DFT results

TiW2MoSi8 (space group Pmmm)
functional: r2SCAN+D3(BJ)
density of states within about 0.4 eV of the Fermi level: 0.229 states/eV per atom

PdSb3Ta2 (space group #115)
functional: r2SCAN+SOC
density of states within about 0.4 eV of the Fermi level: 0.557 states/eV per atom

Al3Co4GaGe4 (space group #107)
functional: r²SCAN
density of states within about 0.4 eV of the Fermi level: 0.348 states/eV per atom
spin polarisation near the Fermi level: 16.70 %
largest spin moment on one atom: 0.675 μB

CN2Nb2W (space group #6)
functional: DFT-LDA
density of states within about 0.4 eV of the Fermi level: 0.191 states/eV per atom

AlSe4W (space group #65)
functional: HSE
density of states within about 0.4 eV of the Fermi level: 0.458 states/eV per atom
highest zone-centre vibration of the computed cell: 366.6 cm⁻¹

CTiV (space group #122)
functional: r²SCAN
density of states within about 0.4 eV of the Fermi level: 0.520 states/eV per atom

germanium(II) telluride (space group #166)
functional: rVV10
density of states within about 0.4 eV of the Fermi level: 0.113 states/eV per atom
energy relative to the R3m structure: 29.39 meV/atom

HfMo2S8W (space group #187)
functional: vdW-DF-cx
density of states within about 0.4 eV of the Fermi level: 0.113 states/eV per atom

La4AgAl (space group P4/mmm)
functional: BEEF-vdW
density of states within about 0.4 eV of the Fermi level: 1.330 states/eV per atom

Cu3O4Zn (space group #215)
functional: HSE
density of states within about 0.4 eV of the Fermi level: 0.515 states/eV per atom
highest zone-centre vibration of the computed cell: 542.5 cm⁻¹

Ge9PbSi2 (space group #156)
functional: HLE17
density of states within about 0.4 eV of the Fermi level: 0.110 states/eV per atom

CoFeNiPt (space group #47)
functional: GGA-PBEsol
density of states within about 0.4 eV of the Fermi level: 0.855 states/eV per atom
spin polarisation near the Fermi level: -34.02 %
highest zone-centre vibration of the computed cell: 285.7 cm⁻¹
largest spin moment on one atom: 2.894 μB
energy of mixing from FeCoNi2 and FeCoPt2 in the P4/mmm structure: -20.36 meV/atom

C6HfNbTa4 (space group #156)
functional: HSE
density of states within about 0.4 eV of the Fermi level: 0.255 states/eV per atom

HfS3Se5Ti3 (space group #6)
functional: vdW-DF3-opt1
density of states within about 0.4 eV of the Fermi level: 0.282 states/eV per atom

PbS (space group R-3m), on the lattice of HgS
functional: rVV10
density of states within about 0.4 eV of the Fermi level: 0.046 states/eV per atom
highest zone-centre vibration of the computed cell: 246.2 cm⁻¹

N3PSr4 (space group #8)
functional: HSE
density of states within about 0.4 eV of the Fermi level: 0.375 states/eV per atom

InAl2PSb2 (space group Cm)
functional: GGA-PBEsol
density of states within about 0.4 eV of the Fermi level: 0.070 states/eV per atom

YMnCoGe2 (space group F222)
functional: PBEsol+SOC
density of states within about 0.4 eV of the Fermi level: 0.761 states/eV per atom
largest orbital moment on one atom, in size: 0.016 μB

CaGe2P2 (space group #12)
functional: SCAN+rVV10
density of states within about 0.4 eV of the Fermi level: 0.088 states/eV per atom

Zr2PbO2 (space group I4/mmm)
functional: LDA (VWN)
density of states within about 0.4 eV of the Fermi level: 0.483 states/eV per atom

Cu10InSn (space group #12), -1.6% equibiaxial strain in (010)
functional: DFT-LDA
density of states within about 0.4 eV of the Fermi level: 0.274 states/eV per atom

CaMnP2Rh (space group #119)
functional: GGA-PBEsol
remark: doubtful: it relaxed to a cell whose proportions differ from the given one's by over 8%
density of states within about 0.4 eV of the Fermi level: 0.514 states/eV per atom

HfPt4Se9Te (space group P3m1)
functional: rVV10
density of states within about 0.4 eV of the Fermi level: 0.297 states/eV per atom

PtTi8Zn3 (space group #12)
functional: GGA-PBEsol
density of states within about 0.4 eV of the Fermi level: 0.813 states/eV per atom
shear modulus (Hill average): 52.68 GPa
Young's modulus (Hill average): 140.0 GPa
highest zone-centre vibration of the computed cell: 299.8 cm⁻¹
energy of mixing from Ti2Pt and Ti2Zn in the I4/mmm structure: -2.784 meV/atom
Poisson's ratio (Hill average): 0.328

Al4B2Hf3 (space group #155)
functional: optB88-vdW
density of states within about 0.4 eV of the Fermi level: 0.152 states/eV per atom
shear modulus (Hill average): 75.20 GPa
Young's modulus (Hill average): 189.1 GPa
highest zone-centre vibration of the computed cell: 599.2 cm⁻¹
Poisson's ratio (Hill average): 0.257
longitudinal speed of sound in a polycrystal: 5.358 km/s

MnRu2Sn (space group #166), at the lattice parameters of MnRu2Ga
functional: HSE
density of states within about 0.4 eV of the Fermi level: 0.362 states/eV per atom
largest spin moment on one atom: 3.847 μB
experiment: unstrained MnRu2Sn (Fm-3m): ordered moment = 3.4 μB (for Mn, 15 K, neutron powder diffraction)

FeNbTi2V2 (space group #12)
functional: revTPSS
density of states within about 0.4 eV of the Fermi level: 0.995 states/eV per atom

C3NbTaV (space group #164), at the lattice parameters of TiTaNbC3
functional: r2SCAN+rVV10
density of states within about 0.4 eV of the Fermi level: 0.425 states/eV per atom

Ca4IrLa4Ru (space group #139)
functional: optB88-vdW
density of states within about 0.4 eV of the Fermi level: 0.924 states/eV per atom

AlGa2Ir3Rh3Sc3 (space group #44)
functional: AM05
density of states within about 0.4 eV of the Fermi level: 0.248 states/eV per atom

Cd6TeS5 (space group P1)
functional: DFT-LDA
density of states within about 0.4 eV of the Fermi level: 0.052 states/eV per atom

Ca8CoPt (space group #225)
functional: GGA-PBEsol
density of states within about 0.4 eV of the Fermi level: 0.776 states/eV per atom
shear modulus (Hill average): 16.04 GPa
Young's modulus (Hill average): 40.66 GPa
highest zone-centre vibration of the computed cell: 239.2 cm⁻¹
Poisson's ratio (Hill average): 0.267
longitudinal speed of sound in a polycrystal: 4.210 km/s